Crystal	Symmetry	System	Theory	Remark	Result	experiment
TiMoS₃Se	No. 156	-	rev-vdW-DF2	-	electronic density of states near the Fermi level (within about 0.4 eV) 0.293 states/eV per atom	-
GeS2O6	P21/c	-	PBEsol	doubtful: it includes the strain energy of another functional's geometry	formation energy from the elements -1.3 eV atom⁻¹	-
PbRuO₂S	No. 123	-	WC	doubtful	magnetic moment per atom 0.1 μ_B/atom	-
W₃MoS₃Se₅	No. 156	-	PBE+D3(BJ)	-	direction-averaged hole mass mh (harmonic mean) 1.088 mₑ	-
Mg₂Cd₂ZnHgTe₆	No. 5	+1% equibiaxial strain in (100), other strain components zero	r2SCAN	-	effective mass of electrons 0.12 mₑ	-
NaCuS	No. 129	(001) in-plane biaxial strain of +3%	r2SCAN	-	direction-averaged hole mass mh (harmonic mean) 0.552 mₑ; energy relative to the unstrained structure 8.095 meV atom⁻¹; average in-plane stress (σxx + σyy)/2 (tensile > 0) 2.538 GPa	-
PdPt₂	No. 164	-	PET-OMat-S (machine-learned potential)	-	atomic volume 15 Å3/atom	-
Ta3Ti2C5	C2/m	-	AM05	-	electronic density of states near the Fermi level (within about 0.2 eV) 0.305 states/eV per atom	-
In2NAs	Cm	-	r2SCAN	-	electronic density of states near the Fermi level (within about 0.4 eV) 0.088 states/eV per atom	-
Sr₂ZrSnO₆	No. 99	-	SevenNet-0 (machine-learned potential)	-	bulk modulus B0 139 GPa	-
W2Mo2SSe7	Cm	+1.5% biaxial strain in the (100) plane, other dimensions held	PBE+D3(BJ)	-	mean nearest-neighbor separation 2.508 angstrom; shortest W nearest-neighbour distance 2.419 angstrom; first-shell W bond distance (max.) 2.553 angstrom	-
HfZrO4	P-4m2	-	AM05	-	effective mass of electrons 0.81 mₑ	-
LaLuS₃	No. 11	-	MACE-MPA-0+D3(BJ) (machine-learned potential)	-	bulk modulus B0 55 GPa	-
rhombohedral Sb	R-3m	-1.2% biaxial strain in the (0001) plane	PBE+D3	-	energy relative to the unstrained structure 2.875 meV atom⁻¹; average in-plane stress (σxx + σyy)/2 (tensile > 0) -1.132 GPa	-
SnO2	C2221	-	PBE	-	calculated band-gap energy 2.1 eV	SnO2 (phase not stated): band gap 3.6 eV (bulk, approximate)
Li₃SbO₄	No. 139	+2.4% equibiaxial strain in (001), other strain components zero	HSEsol	-	calculated direct band gap 3.670 eV	-
ordered Sn₀.₅Si₀.₅C	No. 156	-	PET-MAD-S 1.6 (machine-learned potential)	-	bulk modulus B0 173 GPa	-
ZrGeO₄	No. 12	-	rigid-ion Morse (force field)	doubtful: it relaxed to a cell whose proportions differ from the given one's by over 8%	bulk modulus B0 180 GPa	ZrGeO4 (I41/a): bulk modulus 238 GPa
PbSnSSe	No. 187	at a pressure of 1 GPa	r2SCAN+rVV10	-	atomic volume 33 Å3/atom	-
ordered Mg₀.₇₅Zn₀.₂₅O	No. 65	-	PBE	-	formation energy from the elements -2.4 eV atom⁻¹	-
CdSnO₂	No. 99	-	rVV10	-	softest optical mode frequency at q = 0 (negative if unstable) 111.8 cm^-1	-
HgSnS₂	No. 187	-	LDA	-	formation energy from the elements -0.1 eV atom⁻¹	-
AlB₅N₆	No. 38	-	HSE06	-	calculated direct band gap 4.396 eV	-
β-SrSi₂	-	-	PBEsol	-	atomic volume 22 Å3/atom	volume 22.63 Å³/atom (diffraction)
Ga4AlP2As3	R3m	-1.5% biaxial strain in the (0001) plane	PBEsol	-	atomic volume 21 Å3/atom	-
SrBrI	-	ultrathin sheet	PBE	-	direction-averaged hole mass mh (harmonic mean) 0.886 mₑ	-
Li2TaNbO6	R-3	-	SevenNet-0 (machine-learned potential)	without LO-TO splitting	top zone-centre optical mode 859 cm^-1	-
Ni4Bi3Sb	P-6m2	-3% uniaxial strain along [1-100]	PBEsol	-	average strain perpendicular to the loading direction 1.098 %	-
ZrAuPb₂	No. 129	-	PBE	-	electronic density of states near the Fermi level (within about 0.2 eV) 0.582 states/eV per atom	-
Ba₂TiSnO₆	No. 25	ε_[001] = +1.5%, uniaxial	HSE06	-	calculated band-gap energy 3.2 eV	-
ordered Sn₀.₃₇₅Ge₀.₆₂₅	No. 6	at a pressure of 2 GPa	PET-OMat-S (machine-learned potential)	-	atomic volume 27 Å3/atom	-
CaHg₅	No. 216	-	PET-MAD-S 1.6 (machine-learned potential)	-	stiffness matrix element C11 33.63 GPa; stiffness matrix element C12 36.57 GPa; stiffness matrix element C44 -8.28 GPa	-